DFT results

## hexagonal Ca3Ag3AsP2 [P-62m, hexagonal], P-62m-ordered, unlike-pair fraction 44%
r2SCAN results
energy of formation: -0.88 eV per atom

## monoclinic Sr2MgB2O6 [C2/m, monoclinic], under biaxial strain of +1.5% in the (010) plane, other dimensions fixed
MACE-MPA-0 (machine-learned potential) results
energy relative to the unstrained cell: 3.527 meV/atom
mean in-plane stress, positive in tension: 3.017 GPa

## rhombohedral ordered PbSe0.5Te0.5 [R-3m, rhombohedral]
PBE results
volume: 32.9 Å³ per atom

## trigonal ordered Cd0.5Zn0.5Te [P3m1, trigonal], -1.6% (0001) biaxial strain
PET-OMat-S (machine-learned potential) results
energy relative to the unstrained cell: 4.241 meV/atom
mean in-plane stress, positive in tension: -1.307 GPa

## tetragonal Ti2ZrC3 [I4/mmm, tetragonal]
rSCAN results
density of states within about 0.2 eV of the Fermi level: 0.124 states/eV per atom

## orthorhombic ordered Si0.25Ge0.75O2 [Immm, orthorhombic], -1.5% (001) biaxial strain
HSE06@PBE results
calculated smallest direct gap: 4.611 eV

## SnSi3C2Ge2 [Cmm2], at 2.5 GPa
PBEsol results
volume: 15.9 Å³ per atom

## MoVP2I2 [P-6m2]
rev-vdW-DF2 results
lattice constant a: 3.654 Å
lattice constant c: 12.38 Å
density: 5.369 g/cm³
mean distance to the nearest neighbour: 2.546 Å
shortest distance from P to its first shell of neighbours: 2.236 Å
longest distance from P to its first shell of neighbours: 2.387 Å

## rhombohedral Ta3MoO6 [R3, rhombohedral], uniaxially strained by +1% along [0001]
PET-MAD-S 1.6 (machine-learned potential) results
volume: 11.3 Å³ per atom

## Cd2SnSiN4 [Pc], +1.5% shear strain between [010] and [001]
r2SCAN+rVV10 results
hole mass (harmonic mean over directions): 0.515 m_e

## rhombohedral ordered Ge0.2Si0.8 [R-3m, rhombohedral], uniaxially strained by -0.75% along [1-100]
GFN1-xTB (tight binding) results
volume: 22.3 Å³ per atom

## TaGeC2 [P3m1], P3m1 order with 38% unlike pairs
r2SCAN results
density of states within about 0.4 eV of the Fermi level: 0.271 states/eV per atom
energy relative to the P63mc order: -47.14 meV/atom

## tetragonal copper dialuminide [I4/mmm, tetragonal]
r2SCAN results
density: 4.591 g/cm³
mean distance to the nearest neighbour: 2.602 Å
lattice constant a: 2.769 Å
lattice constant c: 11.09 Å
mean distance from the Cu site to its 14 nearest neighbours: 2.825 Å
expt.: a = 4.04, c = 5.8 Å (θ'); CuAl2 (θ, I4/mcm): density 4.36 g/cm³

## trigonal Sn3Ge2Si [P3m1, trigonal]
LDA results
shear modulus (Hill average): 39.04 GPa
Young's modulus (Hill average): 95.76 GPa
elastic constant C11: 116.0 GPa
elastic constant C12: 32.55 GPa
elastic constant C13: 26.52 GPa
elastic constant C33: 122.0 GPa

## orthorhombic ordered Mg0.75Zn0.25O [Cmmm, orthorhombic]
LDA results
energy relative to the C2/m order with 42% unlike pairs: 0.737 meV/atom

## cubic LAO, uniaxially strained by +3% along [001]
GW (G0W0 from PBE) results
calculated smallest direct gap: 4.598 eV
expt.: unstrained LaAlO3 (R-3c): band gap 5.6 eV (single crystal, optical measurement)

## ordered Zr0.5Ti0.5SnS4, ultrathin sheet, +3% equibiaxial in-plane strain
PBEsol results
calculated band gap: 0.86 eV

## rhombohedral Ta2WCo9 [R3m, rhombohedral], uniaxially strained by +0.75% along [0001]
vdW-DF-cx results
volume: 11.6 Å³ per atom

## rhombohedral CaZnO2 [R3m, rhombohedral], R3m-ordered, unlike-pair fraction 38%
SevenNet-0 (machine-learned potential) results
highest zone-centre vibration of the computed cell: 512.7 cm⁻¹
energy relative to the R-3m order with 25% unlike pairs: -2.467 meV/atom

## tetragonal KBa4Sb3O [I4/mcm, tetragonal], -0.75% (010) biaxial strain
SevenNet-l3i5 (machine-learned potential) results
energy relative to the unstrained cell: 0.544 meV/atom
mean in-plane stress, positive in tension: -0.305 GPa

## cubic perovskite barium tin oxide, -2% (111) biaxial strain
PBEsol results
volume: 13.6 Å³ per atom
expt.: unstrained BaSnO3 (Pm-3m): volume 13.87 Å³/atom (diffraction)

## cubic HfS2O6 [Pa-3, cubic]
MACE-MPA-0 (machine-learned potential) results
energy of formation: -2.09 eV per atom

## gallium(III) phosphide, uniaxially strained by -2% along [110]
PBE+D3 results
lowest optical phonon at the zone centre (negative if imaginary): 352.0 cm⁻¹

## hexagonal stannic oxide [P6222, hexagonal], same cell size and shape as TiO2
PBEsol results
mean distance to the nearest neighbour: 1.906 Å
mean distance from the Sn site to its 4 nearest neighbours: 1.906 Å

## GaAlN2 [R-3m], -1% biaxial strain in the (0001) plane
PBE0@PBE results
calculated band gap: 4.45 eV

## Nb4As3P [C2], -1.6% biaxial strain in the (010) plane
r2SCAN results
longest distance from Nb to its first shell of neighbours: 2.620 Å
strain normal to the (010) plane: 1.563 %

## hexagonal Ta7Mn3B8 [P6/mmm, hexagonal]
PBE results
lattice constant a: 8.285 Å
lattice constant c: 3.315 Å

## orthorhombic ordered Si1.5Ge0.5C [Pmm2, orthorhombic], under biaxial strain of +1.6% in the (010) plane, other dimensions fixed
PBEsol results
remark: doubtful: the k-mesh, or the interpolation on it, may be too coarse
energy relative to the unstrained cell: 6.682 meV/atom
mean in-plane stress, positive in tension: 5.264 GPa

## tetragonal ordered HgCl0.5I0.5 [I4mm, tetragonal]
r2SCAN+D3(BJ) results
energy of formation: -0.58 eV per atom

## Sc2Mn12GaGe11 [P-6m2]
PBE results
energy of formation: -0.30 eV per atom

## orthorhombic WRuCuAl [Pmmm, orthorhombic]
r2SCAN results
lattice constant a: 2.969 Å
lattice constant b: 4.316 Å
lattice constant c: 4.355 Å
density: 11.17 g/cm³
mean distance to the nearest neighbour: 2.619 Å
shortest distance from Al to its first shell of neighbours: 2.619 Å

## monoclinic AlBNP [Cm, monoclinic], uniaxially strained by +1% along [001]
revPBE results
volume: 12.3 Å³ per atom